Computed values

Formula, Space group, System, Theory, Remark, Result, observed
C22H24S2, "P-1, No. 2", pressurized to 0.5 GPa, HSE06+D3, -, calculated band-gap energy 3.49 eV, -
cubic antiperovskite Ca3GeO, -, -, r2SCAN-L, -, 50th-percentile optical transition energy 2.195 eV, -
NiZnC6N6, "Fm-3m, No. 225", -, PBEsol, -, a 10.25 Å; ρ 1.729 g cm⁻³; average nearest-neighbor distance 1.280 Å, -
In6AsN5, "P31m, No. 157", -, PBEsol, without LO-TO splitting, highest Γ-point phonon frequency 554 1/cm, -
NbOBrI2, "C2/m, No. 12", -, GW (G0W0@r2SCAN), -, calculated band-gap energy 2.04 eV, -
Cu4GeTe5, "R-3m, No. 166", -, r²SCAN, -, K0 73 GPa, -
SrBrCl, Cmmm, -, HSE06@PBE, -, calculated Eg (direct) 6.037 eV, -
double perovskite strontium aluminum niobate, -, "biaxial ε∥ = +0.75%, (111) plane", HSE06, -, a 7.799 Å; ρ 5.478 g cm⁻³; average nearest-neighbor distance 2.092 Å; d_min(O–first shell) 1.923 Å; distance from O to its farthest first-shell neighbor 1.976 Å; strain along the (111) plane normal -0.404 %, "unstrained Sr2AlNbO6 (Fm-3m): a = 7.779 Å (295 K, X-ray powder diffraction)"
YGe3, "Cmcm, No. 63", pressurized to 6 GPa, r²SCAN, -, mean density of states in a window of roughly ±0.2 eV centred on EF 0.272 states/eV per atom, -
In7As4Sb3, "R3, No. 146", -, HSE06, -, average electron effective mass 0.02 m_0, -
Zn2Ga3AlO8, "R-3m, No. 166", sheared by +5.4% between the [1-100] and [0001] axes, LDA, -, average electron effective mass 0.26 m_0, -
AuCuBr6, "P-3, No. 147", -, mBEEF, doubtful: it includes the strain energy of another functional's geometry, energy difference ΔE with respect to the R-3 ordered configuration 29.87 meV per atom, -
PbAl2SnO6, "P4/mmm, No. 123", -, rSCAN, -, ΔHf -2.14 eV/atom, -
Ta7Li6, R-3m, -, N12, -, ΔHf 0.46 eV/atom, -
RhCo6Pd, P-6m2, -, PET-OMat-S (machine-learned potential), -, Hill-averaged shear modulus GH 79.33 GPa; isotropic Young's modulus in the Voigt–Reuss–Hill (VRH) scheme 201.2 GPa; elastic constant C11 244.0 GPa; elastic constant C12 102.1 GPa; elastic constant C13 78.17 GPa; elastic constant C33 298.9 GPa, -
Sr3In3Ge2NbO14, "P321, No. 150", -, PBEsol, -, ΔHf -2.27 eV/atom, -